Computed values

Zr3In2Ga3 [P-6m2, #187] by PBE => volume 21 Å³ per atom
CdZnO2 [I41/amd, #141] by PBEsol => density 7.620 g/cm³, mean distance to the nearest neighbour 2.091 Å, lattice constant a 4.552 Å, lattice constant c 8.824 Å, mean distance from the Cd site to its 6 nearest neighbours 2.317 Å
WNbS4 [P-6m2, #187] by LDA => density of states within about 0.2 eV of the Fermi level 0.429 states/eV per atom
RbCuF3 [Pm-3m, #221], lattice parameters set to RbMnF3 values by optB86b-vdW => computed band gap 0.0 eV
Chevrel-phase Mo6TlS8 by SCAN => density of states within about 0.4 eV of the Fermi level 0.573 states/eV per atom
CsCl-type LiAu [Pm-3m], +3.6% shear strain between [001] and [110] by PET-OMat-S (machine-learned potential) => energy relative to the unstrained cell 2.290 meV/atom, shear stress 1.341 GPa
Al4Se3S [P3m1, #156] by PET-OMAD-S+D3(BJ) (machine-learned potential) => volume 23 Å³ per atom
luzonite-type In3GaAs4 [P-43m, #215] by HSE06 => computed band gap 0.5 eV [experimental value: In0.75Ga0.25As (alloy, F-43m): band gap = 0.57 eV (12 K, band-to-band photoluminescence peak)]
BAlP2 [R3m, #160] by PET-MAD-S 1.6 (machine-learned potential) => volume 16 Å³ per atom
CuBiSCl2 [Cmcm, #63], -2% uniaxial strain parallel to [010] by PBE => computed smallest direct gap 0.567 eV [experimental value: unstrained CuBiSCl2 (Cmcm): band gap = 1.44 eV (polycrystal, optical transmission)]
Pb2ZrTiO6 [Pmm2, #25], +1% (001) biaxial strain by PBEsol (remark: without LO-TO splitting) => highest zone-center phonon frequency 698 cm⁻¹
GeSc2Se2Te2 [I-4m2, #119], +1% (001) biaxial strain by r2SCAN => hole mass (harmonic mean over directions) 0.243 m_e, energy relative to the unstrained cell 2.182 meV/atom, mean in-plane stress, positive in tension 1.367 GPa